DFT results

When tetragonal KInHf2O6 (P4/mmm, #123) (external pressure of 7.5 GPa) is calculated with r²SCAN, the V/N is 12.8 Å^3/atom. When rhombohedral HfSiC2 (R3m, #160) (under biaxial strain of +1.5% in the (0001) plane) is calculated with GGA-PBEsol, the strain perpendicular to the (0001) plane is -0.801 %. When orthorhombic K2S3 (dipotassium trisulfide) (Cmc21, #36) (under biaxial strain of +1.5% in the (001) plane) is calculated with HSE06@PBE, the theoretical direct gap E_g,dir is 2.392 eV. We ran GGA-PBEsol on monoclinic W2MoGe3Si3 (Cm, #8) (-0.75% uniaxial strain parallel to [001]) and found that its DOS near E_F (about ±0.2 eV) is 0.149 states/eV per atom, its energy difference ΔE with respect to the unstrained lattice is 1.129 meV/atom and its longitudinal stress in uniaxial tension (+) or compression (−) is -3.346 GPa. When hexagonal TiSiC2 (P63mc, #186) (at the lattice parameters of HfSiC2) is calculated with HSEsol, the theoretical VBM–CBM gap is 1.74 eV. When orthorhombic Ba2SrHf3O9 (Cmmm, #65) is calculated with GGA-PBEsol, the m_e* is 0.46 m0. We ran r²SCAN on PbSnP2 (P3m1) (remark: doubtful: it includes the strain energy of another functional's geometry) and found that its ΔE_f is 0.02 eV per atom. When a sheet of AgGaSSe is calculated with BLYP (remark: doubtful), the work function Φ is 4.84 eV. When CuSn3 (C2/m) is calculated with GGA-PBEsol (remark: doubtful), the total energy with respect to the P63/mmc structure is -87.57 meV/atom. We ran AM05 on monoclinic ordered In0.25Ga0.75N (Cm, #8) and found that its theoretical direct gap E_g,dir is 1.028 eV. When In0.25Ga0.75N (alloy, wurtzite, P63mc) is measured, the band gap is 2.71 eV (film, spectroscopic ellipsometry). When trigonal CuGaOSe (P3m1, #156) is calculated with SCAN, the DOS near E_F (about ±0.2 eV) is 0.372 states/eV per atom. When cubic SrNaIn2 (Fm-3m, #225) (-1.6% uniaxial strain parallel to [110]) is calculated with GGA-PBE, the mass density is 4.635 g/cc, the ⟨d_NN⟩ is 3.393 angstrom, the distance from indium to the closest atom in its first coordination shell is 3.388 angstrom, the maximum first-shell bond length around indium is 3.429 angstrom and the average transverse strain is 0.592 %. We ran GGA-PBEsol on tetragonal TiTaNbCo9 (P4mm, #99) and found that its lattice parameter a is 3.568 angstrom, its lattice constant c is 10.68 angstrom, its mass density is 10.41 g/cc and its ⟨d_NN⟩ is 2.507 angstrom. We ran GGA-PBE on cubic CuAlCr4S8 (F-43m, #216) and found that its largest on-site spin moment is 2.668 μB. Experimentally, it has an ordered moment of 2.2 μB (for Cr, 2 K, powder neutron diffraction). When monoclinic AgCu3As4S4 (Pm, #6) (-3% equibiaxial strain in (001), other strain components zero) is calculated with GGA-PBEsol, the DOS near E_F (about ±0.4 eV) is 0.100 states/eV per atom, the energy difference ΔE with respect to the unstrained lattice is 20.31 meV/atom and the average in-plane stress (tensile positive) is -5.713 GPa. When beta-tridymite SiO2 (P63/mmc) (+0.8% uniaxial strain along [0001]) is calculated with HSE06@PBE, the theoretical direct gap E_g,dir is 7.128 eV. In experiments on unstrained SiO2 (P42/mnm), the optical gap is 8.75 eV (single crystal, 290 K, optical absorption threshold). When tetragonal TiWO5 (I4mm, #107) (external pressure of 12 GPa) is calculated with GGA-PBEsol, the theoretical VBM–CBM gap is 0.93 eV. When hexagonal nickel monosulfide (under biaxial strain of +3.6% in the (0001) plane) is calculated with AM05, the DOS near E_F (about ±0.2 eV) is 0.720 states/eV per atom, the average v_F is 3.499 10⁵ m/s, the energy difference ΔE with respect to the unstrained lattice is 25.39 meV/atom and the average in-plane stress (tensile positive) is 8.588 GPa. When Li4Co3OF8 (Cm) is calculated with r²SCAN, the lattice parameter a is 9.600 angstrom, the unit cell dimension b is 2.821 angstrom, the lattice constant c is 11.29 angstrom, the mass density is 4.133 g/cc, the ⟨d_NN⟩ is 1.991 angstrom and the lattice angle β of the conventional cell is 101.7 °. We ran GGA-PBE on rock-salt CdS (Fm-3m) and found that its isotropic Poisson ratio (VRH) is 0.298, its longitudinal sound speed in the polycrystalline material is 4.513 km s⁻¹, its v_t (polycrystal) is 2.422 km s⁻¹ and its Debye temperature derived from elastic moduli is 292.6 K. Measurements on CdS (P63mc) find a Poisson's ratio of 0.364 (isotropic average of measured elastic constants), a transverse speed of sound of 1.8 km/s (300 K) and a Debye temperature of 219 K. Measurements on CdS (wurtzite, P63mc) find a longitudinal speed of sound of 4.24 km/s. When Mn2GaB (Pmn21) is calculated with LDA (VWN), the magnetic moment is 0.88 μ_B/atom. When cubic KCaZrTaO6 (F-43m, #216) is calculated with GGA-PBEsol, the ΔE_f is -3.03 eV per atom. We ran GGA-PBEsol on orthorhombic FeSb (iron monoantimonide) (Cmcm, #63) (under biaxial strain of -2.4% in the (001) plane) (remark: doubtful) and found that its energy difference ΔE with respect to the unstrained lattice is 13.93 meV/atom. When Tl2SnCl6 (Fm-3m) (+1.6% biaxial strain in the (110) plane) is calculated with GGA-PBE, the m_e* is 0.58 m0.